Calculated properties

When YNiInSi2 (space group I-4m2) is calculated with mBEEF, the V/N is 17.4 Å^3/atom.
We ran r2SCAN+rVV10 on MnCoPtAl (space group No. 216) and found that its V/N is 13.1 Å^3/atom.
When Mg2Ag2PdSn (space group No. 8) is calculated with PET-MAD-S 1.6 (machine-learned potential), the V/N is 17.8 Å^3/atom.
We ran r2SCAN on dicobalt nitride (Co2N) (space group No. 58) (+1.6% biaxial strain in the (001) plane) and found that its V/N is 9.0 Å^3/atom. When unstrained Co2N (Pnnm) is measured, the volume is 9.52 Å³/atom (diffraction).
We ran r2SCAN on BaZnSnSi2 (space group No. 119) and found that its V/N is 23.5 Å^3/atom.
When K3RbGe2As4 (space group Cm) is calculated with HSE06, the V/N is 32.0 Å^3/atom.
When VTa2B2 (space group P4/mbm) is calculated with LDA, the V/N is 11.3 Å^3/atom.
When L12 HfPt3 is calculated with r2SCAN+rVV10, the V/N is 15.9 Å^3/atom. In the lab, HfPt3 (P63/mmc) shows a volume of 15.83 Å³/atom (diffraction).
We ran r2SCAN on RbPS3 (space group No. 71) and found that its V/N is 28.2 Å^3/atom.
We ran PBEsol on Al2BAs3 (space group No. 156) (+1% uniaxial strain along [0001]) and found that its V/N is 19.9 Å^3/atom.
We ran PET-OMAD-S (machine-learned potential) on RuRhAl2 (space group Fm-3m) and found that its V/N is 13.1 Å^3/atom.
When YSc2InN (space group P4/mmm) (-0.75% uniaxial strain along [110]) is calculated with PET-OMAD-S (machine-learned potential), the V/N is 18.6 Å^3/atom.
When LaYCu2O4 (space group No. 164) is calculated with TM, the V/N is 16.7 Å^3/atom.
When strontium digallide (SrGa2) (space group No. 194) is calculated with PET-OMAD-S (machine-learned potential), the V/N is 23.2 Å^3/atom.
When PtAu2Hg (space group No. 35) is calculated with r2SCAN, the V/N is 17.7 Å^3/atom.
We ran GAM on NiInAs (space group No. 129) and found that its V/N is 18.4 Å^3/atom.